{"compound": "Sr3EuO4", "space_group": "Pm-3m, No. 221", "method": "r²SCAN", "net spin moment [μB per atom]": 0.88}
{"compound": "CuFeS2", "space_group": "Pna2_1, No. 33", "method": "r²SCAN", "net spin moment [μB per atom]": 0.00}
{"compound": "Na2ZrSnS4", "space_group": "C2/c, No. 15", "method": "r²SCAN", "net spin moment [μB per atom]": 0.00}
{"compound": "Fr2GeRnF6", "space_group": "I4/mmm", "method": "r2SCAN+rVV10", "net spin moment [μB per atom]": 0.00}
{"compound": "Li7Fe9O16", "space_group": "P-1, No. 2", "method": "r2SCAN+U", "net spin moment [μB per atom]": 1.09}
{"compound": "Fe2OBr4", "space_group": "C2/m, No. 12", "method": "PBE+U", "net spin moment [μB per atom]": 0.00}
{"compound": "Sr2CoFeO6", "space_group": "R-3m", "method": "r²SCAN", "net spin moment [μB per atom]": 0.50, "measured": "SrFe0.5Co0.5O3 (alloy, Pm-3m): saturation moment per atom 0.6 μB"}
{"compound": "CsBaBiThO6", "space_group": "F-43m, No. 216", "method": "r²SCAN", "net spin moment [μB per atom]": 0.00}